Computed values

formula & space group & system & functional & remark & result & experimental value \\
\hline
Au3ZnSn3 & R-3 & (11-20) slab, 7.9 Å thick film & r2SCAN & doubtful & DOS within ~0.2 eV of EF 0.366 states/eV per atom & - \\
Ti7C3N4 & R-3m & Zr substituting for Ti (site 2 of 4), 14.3% Zr & LDA & - & DOS within ~0.4 eV of EF 0.325 states/eV per atom & - \\
TiCu7Al5 & C2 & Zn substituting for Al (next to 6 Cu), 1-in-10 replacement & r2SCAN+D3(BJ)-ATM & - & DOS within ~0.4 eV of EF 0.349 states/eV per atom & - \\
MgBeSi2P4 & I-4 & Au substituting for Mg, 1-in-4 replacement & HSE06 & doubtful: it includes the strain energy of another functional's geometry & substitution energy 1.9 eV & - \\
NiZrGeAs & P4/nmm & (100) slab, 7.4 Å thick film & GAM & - & work function Φ 4.2 eV & - \\
Pd4CuIn & C2/m & Pt substituting for Pd (next to 2 Cu, 3 In and 7 Pd), 1-in-24 replacement & r2SCAN+SOC & - & DOS within ~0.4 eV of EF 0.495 states/eV per atom & - \\
Hf3Se2 & - & neutral missing Hf atom (10-fold site) in a sheet, calculated in a cell of 20 atoms & r2SCAN & - & out-of-plane distance between the outermost atoms 5.640 angstrom; mean outward relaxation of the nearest neighbours around the defect -0.070 angstrom; maximum atomic displacement in the host lattice 0.090 angstrom & - \\
HfZr3Ta2N6 & Cm & - & r2SCAN & - & cell parameter a 12.24 angstrom; lattice parameter b 3.094 angstrom; unit cell dimension c 7.698 angstrom & - \\
GdF3 & Pnma & (100) surface, 9.8 Å film & HSEsol & doubtful: it includes the strain energy of another functional's geometry & surface energy σ 1.1 J/m^2 & - \\
AgTlGeF6 & P312 & - & SevenNet-0 (machine-learned potential) & - & C44 6.75 GPa; Poisson's ratio νH in the Hill approximation 0.397 & - \\
Au8Ag3Al2 & Cmmm & - & r2SCAN & - & average volume per atom 18 A^3/atom & - \\
CaCu4Zn2 & I4/mmm & - & r2SCAN & - & formation energy -0.1 eV/atom & - \\
Ba2SbSnP & P21/m & - & HSE06 & - & formation energy -0.9 eV/atom & - \\
Sr2Mn2O5 & Pbam & Pb substituting for Mn, 1-in-8 replacement & HSE06 & not the ground state & substitution energy 4.2 eV & - \\
Cu2MnSiS4 & I-42m & (100) slab, 10.6 Å thick film & HISS & - & ionisation energy 7.3 eV & - \\
6H-BaRuO3 & P63/mmc & Se substituting for O (site 2 of 2), 1 in 18 & HSE06 & - & DOS within ~0.4 eV of EF 0.374 states/eV per atom & - \\
TaMn2Ge & Fm-3m & (110) surface, 4.2 Å film & r2SCAN & - & work function Φ 4.3 eV & - \\
Fe3PtNi2 & Pmma & - & BEEF-vdW & doubtful: it includes the strain energy of another functional's geometry & formation energy -0.1 eV/atom & - \\
SrCaIrGaO6 & Cm & - & r2SCAN & - & net spin moment 0.2 Bohr magnetons per atom & - \\
Y2RuIn3 & P63/mmc & (10-10) surface, 15.0 Å film & PBEsol & - & DOS within ~0.2 eV of EF 0.731 states/eV per atom & - \\
Cr2B & Fddd & (010) surface, 5.5 Å film & HSE06 & - & calculated bandgap energy 0.0 eV & bulk Cr2B (Fddd): band gap 0 eV (a metal, no gap) \\
VSn3SSe7 & Pm & - & r2SCAN+D3(BJ) & - & net spin moment 0.1 Bohr magnetons per atom & - \\
TiPtAl5 & P4/mmm & neutral missing Al atom (11-fold site), calculated in a cell of 28 atoms & TM & - & DOS within ~0.4 eV of EF 0.451 states/eV per atom & - \\
Pt2Se3Te & P1 & - & rev-vdW-DF2 & - & DOS within ~0.4 eV of EF 0.302 states/eV per atom & - \\
TiRu4Ge3 & I4/mmm & Sc substituting for Ti, 1-in-4 replacement & PBEsol & - & DOS within ~0.4 eV of EF 0.208 states/eV per atom & - \\
AgZn4In & F-43m & Ga substituting for Zn, 1 in 16 & r2SCAN & doubtful & substitution energy 0.3 eV & - \\
Ba2TaAs3 & Cmcm & (100) surface, 19.2 Å film & HSE06 & doubtful: it includes the strain energy of another functional's geometry & surface energy σ 0.6 J/m^2 & - \\
Mg3CuAl3Ge2 & P-62m & - & r2SCAN-L & - & DOS within ~0.2 eV of EF 0.298 states/eV per atom & - \\
SrLa4Te5 & I4/mmm & (100) surface, 4.5 Å film & HSEsol & - & calculated bandgap energy 0.0 eV & - \\
Au4In2Sb & R-3m & (0001) surface, 13.2 Å film & HSE06 & doubtful: it includes the strain energy of another functional's geometry & surface energy σ 0.8 J/m^2 & - \\
La2CoGe2 & C2/m & - & optB88-vdW & - & DOS within ~0.4 eV of EF 0.843 states/eV per atom & - \\
Ti2Ru2NiAl & P3m1 & neutral Ni antisite on the Al site, 36-site supercell, all Δμ = 0 relative to the elemental phases & SevenNet-l3i5 (machine-learned potential) & - & ΔEf 1.4 eV & - \\